Computed values

Ta5Se2 (I4/mmm) / OFR2 / density of electronic states g(E) within roughly 0.2 eV on either side of the Fermi level: 0.605 states/eV per atom
CsCl-type LuCd (Pm-3m), (110) surface, 7.7 Å film / PBEsol / density of electronic states g(E) within roughly 0.2 eV on either side of the Fermi level: 0.930 states/eV per atom
Mg4PtSi2 (R-3m), (11-20) facet, 8.8 Å thick film / r2SCAN+SOC / density of electronic states g(E) within roughly 0.2 eV on either side of the Fermi level: 0.425 states/eV per atom
TaVB3 (Cmcm), (001) facet, 6.1 Å thick film / r2SCAN / density of electronic states g(E) within roughly 0.2 eV on either side of the Fermi level: 0.340 states/eV per atom
IrCu (P4/nmm), (101) facet, 10.1 Å thick film / TASK / density of electronic states g(E) within roughly 0.2 eV on either side of the Fermi level: 0.850 states/eV per atom
VRh8, film with its surfaces parallel to the (100) planes, parent-cubic {110} orientation, thickness of about 8 Å, with replacement of the outermost rhodium by nickel / r2SCAN (remark: doubtful) / density of electronic states g(E) within roughly 0.2 eV on either side of the Fermi level: 1.021 states/eV per atom / electron spin polarization in an energy window around E_F: -27.37 % / largest single-site spin moment (m_max): 1.098 Bohr magnetons
PtAl3 (Pnma), (100) facet, 13.7 Å thick film / r2SCAN / density of electronic states g(E) within roughly 0.2 eV on either side of the Fermi level: 0.317 states/eV per atom
Hf2Nb2C3 (C2/m), (001) facet, 16.0 Å thick film / HSE06 / density of electronic states g(E) within roughly 0.2 eV on either side of the Fermi level: 0.340 states/eV per atom
Fe8Pt (I4/mmm), (100) facet, 4.3 Å thick film / PBEsol / density of electronic states g(E) within roughly 0.2 eV on either side of the Fermi level: 1.145 states/eV per atom / electron spin polarization in an energy window around E_F: -64.60 % / largest single-site spin moment (m_max): 2.930 Bohr magnetons
BaRhTeO6, film with its surfaces parallel to the (11-20) planes, thickness: approx. 8 Å, indexing: ordered cell / HSE06 / density of electronic states g(E) within roughly 0.2 eV on either side of the Fermi level: 0.202 states/eV per atom / electron spin polarization in an energy window around E_F: -100 % / largest single-site spin moment (m_max): 0.614 Bohr magnetons
ScZrZn2 (P4/mmm) / PBEsol / density of electronic states g(E) within roughly 0.2 eV on either side of the Fermi level: 0.908 states/eV per atom / average v_F: 2.145 10⁵ m/s / G_VRH: 42.63 GPa / Hill Young's modulus E_H: 111.8 GPa / elastic stiffness coefficient c11: 125.6 GPa / elastic stiffness coefficient c12: 83.87 GPa
ZrSnSe4 (C2/m) / r2SCAN+rVV10 / density of electronic states g(E) within roughly 0.2 eV on either side of the Fermi level: 0.176 states/eV per atom
SrPd2Sb2, (100) film, about 14 Å thick, with Pt for the outermost Pd / HISS / density of electronic states g(E) within roughly 0.2 eV on either side of the Fermi level: 0.371 states/eV per atom
D024 ZrPd3, (10-11) facet, 9.7 Å thick film / OFR2 / density of electronic states g(E) within roughly 0.2 eV on either side of the Fermi level: 0.466 states/eV per atom
VGe2 (P6222) / BEEF-vdW / density of electronic states g(E) within roughly 0.2 eV on either side of the Fermi level: 0.642 states/eV per atom
TaAlSi, film with its surfaces parallel to the (0001) planes, roughly 11 Å in thickness, outermost Al sites occupied by Ga / r2SCAN (remark: doubtful: the average over energy may be far from the value at the Fermi level itself, and can even change the other way) / density of electronic states g(E) within roughly 0.2 eV on either side of the Fermi level: 0.442 states/eV per atom
YAu4Sn (P4/mmm), (110) surface, 10.3 Å film / HSEsol / density of electronic states g(E) within roughly 0.2 eV on either side of the Fermi level: 0.332 states/eV per atom
NbCo2Ni (R-3m), (0001) facet, 6.2 Å thick film / vdW-DF2 / density of electronic states g(E) within roughly 0.2 eV on either side of the Fermi level: 1.032 states/eV per atom / electron spin polarization in an energy window around E_F: -49.81 % / largest single-site spin moment (m_max): 0.650 Bohr magnetons
LaIr2GeSi (I4mm), (100) facet, 4.1 Å thick film / vdW-DF3-opt2 / density of electronic states g(E) within roughly 0.2 eV on either side of the Fermi level: 0.535 states/eV per atom
Pd4Cu3Al2 (P-3m1) / BEEF-vdW / density of electronic states g(E) within roughly 0.2 eV on either side of the Fermi level: 0.209 states/eV per atom
SrMgGaGe2 (I-4m2), (100) surface, 8.6 Å film / HSE06 / density of electronic states g(E) within roughly 0.2 eV on either side of the Fermi level: 0.345 states/eV per atom
Zr3C, film with its surfaces parallel to the (11-20) planes, roughly 8 Å in thickness, outermost Zr sites occupied by Ti / r2SCAN / density of electronic states g(E) within roughly 0.2 eV on either side of the Fermi level: 1.071 states/eV per atom
WSTe (F-43m), (001) facet, 15.2 Å thick film / HSE06 / density of electronic states g(E) within roughly 0.2 eV on either side of the Fermi level: 0.486 states/eV per atom
MgPd3Cu2, film with its surfaces parallel to the (10-10) planes, ~7 Å slab cut parallel to the {211} planes of the cubic parent structure / r2SCAN / density of electronic states g(E) within roughly 0.2 eV on either side of the Fermi level: 0.277 states/eV per atom
Zr5In (Cmmm), (010) surface, 13.6 Å film / r2SCAN+D3(BJ) / density of electronic states g(E) within roughly 0.2 eV on either side of the Fermi level: 1.399 states/eV per atom
AlB2-type CrB2 (P6/mmm) / PBEsol / density of electronic states g(E) within roughly 0.2 eV on either side of the Fermi level: 0.861 states/eV per atom / average v_F: 2.632 10⁵ m/s / electron spin polarization in an energy window around E_F: 58.00 % / largest single-site spin moment (m_max): 0.645 Bohr magnetons [experiment: ordered moment 0.5 μB (for Cr, in a cycloidal order, by neutron scattering, on a very thin sample)]
CaNbRh2 (P4/mmm), (110) facet, 8.9 Å thick film / rVV10 / density of electronic states g(E) within roughly 0.2 eV on either side of the Fermi level: 0.847 states/eV per atom
Ti2IrO5 (C2/m), (100) facet, 9.6 Å thick film / r2SCAN / density of electronic states g(E) within roughly 0.2 eV on either side of the Fermi level: 0.207 states/eV per atom / largest single-site spin moment (m_max): 0.094 Bohr magnetons
SrNiCu2 (R-3m), (10-10) surface, 4.7 Å film / r2SCAN+rVV10 / density of electronic states g(E) within roughly 0.2 eV on either side of the Fermi level: 0.491 states/eV per atom
V2FePt3, film with its surfaces parallel to the (010) planes, ~11 Å thick ({110} of the parent tetragonal lattice), outermost Pt replaced by Pd / PBEsol (remark: doubtful) / density of electronic states g(E) within roughly 0.2 eV on either side of the Fermi level: 1.080 states/eV per atom / electron spin polarization in an energy window around E_F: -35.24 % / largest single-site spin moment (m_max): 2.285 Bohr magnetons
Ti2Mo (I4/mmm), (001) facet, 14.1 Å thick film / LDA / density of electronic states g(E) within roughly 0.2 eV on either side of the Fermi level: 1.649 states/eV per atom
Pt2AuZn7 (P3m1) / vdW-DF3-opt1 / density of electronic states g(E) within roughly 0.2 eV on either side of the Fermi level: 0.293 states/eV per atom